First-principles data

crystal & space group & case & method & remark & result & observed \\
\hline
ThCuPO & P4/nmm & - & LAK & - & calculated bandgap 0.00 eV & - \\
Pd4InSn2Sb & Pmm2 & - & DFT (PBEsol) & - & density of states within about 0.2 eV of the Fermi energy 0.402 states/eV per atom; Hill shear modulus 30.46 GPa; E$_{VRH}$ 84.25 GPa; ν$_{VRH}$ 0.383; longitudinal sound velocity v$_{l}$ (polycrystalline) 3.995 km/s; isotropic aggregate V$_{S}$ 1.741 km/s & - \\
rock-salt zinc(II) oxide & Fm-3m & under uniaxial strain of -1.5% in the [111] direction & DFT (PBEsol) & - & calculated bandgap 0.89 eV & unstrained ZnO (hexagonal): band gap 3.44 eV (direct, at low temperature) \\
MgSr & Pm-3m & - & TPSS & - & calculated bandgap 0.00 eV & - \\
SnSb$_{2}$Te$_{4}$ & R-3m & at a pressure of 4.5 GPa & r²SCAN+rVV10 & - & mean atomic volume 29.7 Å^3/atom & SnSb2Te4 (R-3m) at ambient pressure: volume 31.94 Å³/atom (diffraction) \\
LiAu$_{2}$ & Fd-3m & - & HSE06 hybrid DFT & - & enthalpy of formation -0.32 eV atom⁻¹ & - \\
Au$_{2}$GaSn$_{2}$ & Cmc2$_{1}$ & - & SevenNet-l3i5 (machine-learned potential) & - & Hill shear modulus 9.79 GPa; E$_{VRH}$ 27.57 GPa; ν$_{VRH}$ 0.408; longitudinal sound velocity v$_{l}$ (polycrystalline) 2.609 km/s; isotropic aggregate V$_{S}$ 1.029 km/s; Debye temperature derived from elastic moduli 118.5 K & - \\
CH$_{3}$F & P2$_{1}$/c & at a pressure of 4 GPa & DD-RSH-CAM & doubtful: the cells may differ in a second way, such as a distortion that only some of them made, so their differences needn't come from the stated change & calculated bandgap 12.72 eV & - \\
Hf$_{2}$Mo & C2/m & - & DFT (PBEsol) & - & density of states within about 0.2 eV of the Fermi energy 0.903 states/eV per atom & - \\
C4H20Cl6Ir2O6 & P-1 & +0.8% biaxial strain in the (001) plane & r²SCAN+D3(BJ) & - & strain energy 0.088 meV/atom; mean biaxial stress (tension positive) 0.180 GPa & - \\
Pt$_{2}$ZnPb$_{2}$ & P-3m1 & - & rev-vdW-DF2 & - & mean atomic volume 22.1 Å^3/atom & - \\
FeRh$_{3}$Ni$_{3}$ & I4mm & - & r2SCAN meta-GGA & doubtful; without LO-TO splitting & top zone-centre optical mode 271 cm⁻¹ & - \\
ZnSiO3 & R32 & -1.5% biaxial strain in the (0001) plane & SevenNet-l3i5 (machine-learned potential) & - & mean atomic volume 9.0 Å^3/atom & unstrained ZnSiO3 (C2/c): volume 11.05 Å³/atom (diffraction) \\
ordered Si$_{0.5}$Ge$_{0.5}$ & P-6m2 & - & Tersoff (force field) & without LO-TO splitting & top zone-centre optical mode 503 cm⁻¹ & Si0.5Ge0.5 (diamond-type random alloy, Fd-3m): highest zone-centre phonon 490 cm⁻¹ (film, 300 K, Raman scattering) \\
ordered ScHf$_{0.5}$Zr$_{1.5}$Zn$_{3}$ & I4mm & -2% equibiaxial strain in (001) & r²SCAN+SOC & - & density of states within about 0.4 eV of the Fermi energy 0.678 states/eV per atom & - \\
Pt$_{9}$AuSn$_{2}$ & P4/mmm & +1% equibiaxial strain in (001) & PET-OMat-S (machine-learned potential) & - & mean atomic volume 16.6 Å^3/atom & - \\
V5Se4 & I4/m & - & r2SCAN meta-GGA & - & density ρ 6.597 g/cm3; nearest-neighbor distance averaged over all atoms 2.485 Å; unit-cell edge length a 9.273 Å; unit-cell edge length c 3.341 Å; average distance from the V site to its first coordination shell 2.643 Å & - \\
GeIrF$_{6}$ & P3 & - & SevenNet-0 (machine-learned potential) & - & enthalpy of formation -1.73 eV atom⁻¹ & - \\
TCNE (C$_{6}$N$_{4}$) & P2$_{1}$/c & at a pressure of 2 GPa & HSE06+D3 & - & mean atomic volume 13.7 Å^3/atom & - \\
Ni$_{8}$Sb$_{2}$P & C2/m & - & PET-OMat-S (machine-learned potential) & - & wavenumber of the lowest-lying optical phonon at the Brillouin zone centre (negative if imaginary) 65.34 cm⁻¹ & - \\
C$_{50}$H$_{56}$F$_{4}$N$_{4}$S$_{2}$ & P-1 & - & r²SCAN+D3(BJ) & doubtful: it includes the strain energy of another functional's geometry & enthalpy of formation -0.15 eV atom⁻¹ & - \\
W$_{3}$CoNi$_{4}$ & P4/mmm & lattice fixed to that of Fe$_{3}$CoNi$_{4}$ & DFT-LDA & - & calculated bandgap 0.00 eV & - \\
InB$_{6}$As$_{7}$ & R3 & - & SOGGA & - & bulk modulus 123 GPa & - \\
La$_{2}$Ni$_{3}$MnSn$_{4}$ & P-4m2 & - & DFT (PBEsol) & not the ground state & density of states within about 0.2 eV of the Fermi energy 0.656 states/eV per atom; spin polarisation near the Fermi level -1.23 %; largest local spin magnetic moment μ$_{spin}$ 3.358 Bohr magnetons & - \\